Calculated properties

Calculations on a neutral S-site vacancy (site 4 of 4) in trigonal WSSe (P3m1) (36 atoms per supercell, pure elements as reference) with r2SCAN+rVV10 (remark: doubtful: it includes the strain energy of another functional's geometry) yield a ΔEf of 3.60 eV. With PBE0, we obtain for trigonal HfSeS (P3̄m1) a theoretical widest DOS gap near the Fermi level EF of 1.466 eV and a theoretical gap between the highest occupied and lowest unoccupied levels of 1.466 eV. Calculations on a Sn-for-Sb substitution in cubic LaPtSb (F4̄3m) (1 of 8 replaced) with PET-OMAD-S (machine-learned potential) yield a substitution energy E_sub of 0.45 eV. Calculations on a Si-for-Sb substitution (3-fold site) in a sheet of Bi₂Sb₂SeTe₂S₃ (with 25% silicon) with HSE06@PBE yield an ionization energy of 5.25 eV. With PBEsol, we obtain for a cubic ScN(001) slab (6.8 Å thin film) (remark: doubtful: the gap is so narrow that the bands may be crossed or inverted) a theoretical VBM–CBM gap of 0.10 eV. Experiment gives bulk ScN (Fm-3m) a band gap of 0.9 eV. Calculations on an O-for-N substitution (site 3 of 5) in trigonal Ga₃Al₃N₅P (P3m1) (1 of 15 replaced) with PBEsol yield an average DOS within approximately ±0.4 eV of the Fermi level of 0.133 states/eV per atom. With r2SCAN+D3(BJ), we obtain for W2SSe3 (P3m1) a theoretical widest DOS gap near the Fermi level EF of 1.049 eV and a theoretical gap between the highest occupied and lowest unoccupied levels of 1.049 eV. With PBEsol, we obtain for tetragonal W₂MoSi₆ (I4/mmm) a mean atomic volume of 13.4 Å3/atom. Calculations on a Si-for-Ga substitution (site 1 of 5) in trigonal InGa₅N₆ (P3m1) (1 of 15 replaced) with r2SCAN yield a lattice parameter along the a axis of 3.230 Å, a cell parameter along the c axis of 16.00 Å, an average distance from the dopant site to its 4 nearest neighbors of 1.789 Å and a volume change per atom of -0.392 %. With PBE, we obtain for a neutral As antisite on the P site in rhombohedral Al₄PAsSb₂ (R3m) (32 atoms/cell) a mean outward displacement of first-shell atoms from the defect site of 0.059 Å and a maximum host-atom displacement Δr_max of 0.060 Å. With LDA, we obtain for orthorhombic NbMnP (Pnma) a net magnetization of 0.27 μB per atom. With PBE, we obtain for a neutral Ta-site vacancy in orthorhombic TaTiSi₂ (Cmmm) (32 atoms/cell) a mean outward displacement of first-shell atoms from the defect site of -0.121 Å and a maximum host-atom displacement Δr_max of 0.280 Å. With r2SCAN, we obtain for a H-for-F substitution in silver subfluoride (Ag₂F) (P3̄m1) (with 11.1% hydrogen) a lattice parameter along the a axis of 3.000 Å, a cell parameter along the c axis of 5.660 Å, an average distance from the dopant site to its 6 nearest neighbors of 2.313 Å and a volume change per atom of -0.746 %. Calculations on a tetragonal LiBeP(100) slab (P4/nmm) (9.0 Å thin film) with PBE yield a mean distance to the closest neighbouring atom of 2.281 Å, a film thickness measured between the outermost atomic centers of 7.341 Å and a minimum distance between any two atoms of 2.086 Å. Calculations on the (110) surface of Heusler VMn2Al (Fm-3m) (4.1 Å film) with LDA (remark: doubtful) yield a vacuum work function of 4.53 eV. Calculations on a neutral W-site vacancy in hexagonal TaW₂MoS₈ (P6̄m2) (36 atoms/cell) with LDA yield an average DOS within approximately ±0.4 eV of the Fermi level of 0.388 states/eV per atom. With r2SCAN, we obtain for orthorhombic MgZn₂O₃ (Imm2) (+1% in-plane biaxial strain, (100)-oriented (pseudocubic {110})) a theoretical widest DOS gap near the Fermi level EF of 1.891 eV and a theoretical gap between the highest occupied and lowest unoccupied levels of 1.891 eV. As measured, MgZn2O3 (alloy, P63mc) has a band gap of 3.99 eV (film, optical transmission). With PBEsol, we obtain for monoclinic Au₃Cd₂ (C2/m) a minimum distance between any two atoms of 2.877 Å. Calculations on the (110) surface of B2 PdCu (Pm-3m) (6.4 Å film) with EAM (force field) yield a surface energy of 1.55 J/m^2. With LDA, we obtain for a two-dimensional (2D) nanosheet of PbS an ionization energy of 4.54 eV. Calculations on a Cd-for-Al substitution in cubic Fe₃Al (Fm3̄m) (1 of 8 replaced) with PBE yield a lattice parameter along the a axis of 5.776 Å, an average distance from the dopant site to its 8 nearest neighbors of 2.578 Å and a volume change per atom of 2.100 %. With MACE-MPA-0 (machine-learned potential), we obtain for monoclinic CoCu₅ (P2/m) a lowest zone-center optical phonon frequency (negative if imaginary) of 91.21 cm⁻¹. With WC, we obtain for Si (C2/m) a theoretical gap between the highest occupied and lowest unoccupied levels of 0.178 eV. Calculations on Cl substituting for Se in NbSSe (P-3m1) (1 in 8) with GFN1-xTB (tight binding) yield an average DOS within approximately ±0.4 eV of the Fermi level of 0.896 states/eV per atom. With PBEsol, we obtain for the (100) surface of ScVB2 (Pmn21) (7.6 Å film) a surface energy of 2.73 J/m^2. With LDA, we obtain for a neutral N-site vacancy in hexagonal TaNbN₂ (P6̄m2) (36 atoms/cell) an average DOS within approximately ±0.4 eV of the Fermi level of 0.201 states/eV per atom. Calculations on cubic Cd₄SeS₃ (Pm3̄m) with revPBE (remark: doubtful: it includes the strain energy of another functional's geometry) yield a ΔEf of -0.45 eV per atom. Calculations on Au (Fm-3m) with PBEsol yield a bulk elastic modulus of 176 GPa. As measured, it has a bulk modulus of 167 GPa (fcc, ultrasonic). With PBE, we obtain for an orthorhombic Mg₂ZnO₃(001) slab (Immm) (4.5 Å thin film) an EA of 3.51 eV. Calculations on Cs4HFI2 (Cmmm) with PET-MAD-S 1.6+D3(BJ) (machine-learned potential) yield a ΔEf of -1.73 eV per atom. Calculations on a tetragonal TiAl(100) slab (P4/nmm) (5.6 Å thin film) with r2SCAN yield a mean distance to the closest neighbouring atom of 2.697 Å, a film thickness measured between the outermost atomic centers of 4.391 Å and a minimum distance between any two atoms of 2.652 Å. Calculations on the (11-20) surface of CsLuS2 (P63/mmc) (3.9 Å film) with PBEsol yield an EA of 2.16 eV.